First-principles data

Rb2PbO3 in Pnma, no. 62, substitutional Cl impurity at the O site, 4c site at fractional coordinates (0.34, 0.25, 0.39), growth optimized for forming this defect by r2SCAN with HSE06 band edges (remark: further charges may be stable) → formation energy (E_F = E_g/2) 0.98 eV
V2Fe3Al3 in Immm, no. 71 by r2SCAN + SOC → μ_orb of V (spins ∥ c) -0.005 μ_B
La8CoAu2 in C2/m by r²SCAN → Co quadrupolar asymmetry parameter η_Q 0.41, V_zz(Au) 19.3 ×10²¹ V/m², Au quadrupolar asymmetry parameter η_Q 0.50
KMgMoCl6 in P-31c, no. 163 by r2SCAN + SOC → μ_orb of Cl (spins ∥ c) 0.002 μ_B, orbital moment μ_L of Cl with magnetisation parallel to [1 −1 0] 0.002 μ_B
MnVSe3 in P21/m by r²SCAN → atomic volume 20.6 A^3/atom
BaAu2InS4 in I222, no. 23 by r2SCAN+rVV10 → V_zz(Au) -28.6 ×10²¹ V/m², Au quadrupolar asymmetry parameter η_Q 0.16
CrCo in Pm-3m, no. 221 by r²SCAN → volume scaling exponent of the magnetic moment 0.30, bulk modulus of elasticity 232 GPa
Fe3Pd2 in P4/mmm by r2SCAN + SOC → magnetocrystalline anisotropy constant 0.82 MJ/m³, magneto-crystalline anisotropy energy E_MCA 0.11 meV per magnetic atom, μ₀H_K 1.2 T, magnetic hardness parameter √(K/(μ₀M_s²)) 0.59, theoretical (BH)_max 579 kJ/m³
Sc6FeBi2 in P-62m by r2SCAN + SOC → μ_orb of Fe (spins ∥ c) 0.049 μ_B, Fe orbital magnetic moment (spin quantization axis along a) 0.047 μ_B
LiI in Fm-3m by rVV10 (remark: without LO-TO splitting) → highest phonon wavenumber at q = 0 (without LO–TO splitting) 130 cm⁻¹ [experiment: LiI (Fm-3m): highest zone-centre phonon = 144 cm⁻¹ (film, far-infrared transmission)]
FeGe/Ge (111) by r²SCAN → γ_int 0.91 J/m²
ZrTiPdAu in P4mm, 197Au Mössbauer spectrum by r²SCAN → Mössbauer quadrupole splitting of gold -2.26 mm/s, V_zz(Au) -21.3 ×10²¹ V/m², Au quadrupolar asymmetry parameter η_Q 0.00
Ti3Mn2Au in P4/mmm, no. 123 by r²SCAN → size of the Au NMR quadrupolar coupling C_Q 214 MHz, maximum gold nuclear quadrupole resonance (NQR) frequency 107 MHz
TiCo3Ga2 in P-3m1 by r2SCAN + SOC → magnetocrystalline anisotropy constant 0.0021 MJ/m³, magneto-crystalline anisotropy energy E_MCA 0.0003 meV per magnetic atom
Pd4PtIn in Cmmm, no. 65 by r²SCAN → V_zz(Pt) -8.32 ×10²¹ V/m², Pt quadrupolar asymmetry parameter η_Q 0.69
HgPu2O2 in I4/mmm, no. 139 by r²SCAN → V_zz(Hg) 40.4 ×10²¹ V/m², Hg quadrupolar asymmetry parameter η_Q 0.07, size of the Hg NMR quadrupolar coupling C_Q 378 MHz, maximum mercury nuclear quadrupole resonance (NQR) frequency 189 MHz, O quadrupolar asymmetry parameter η_Q 0.15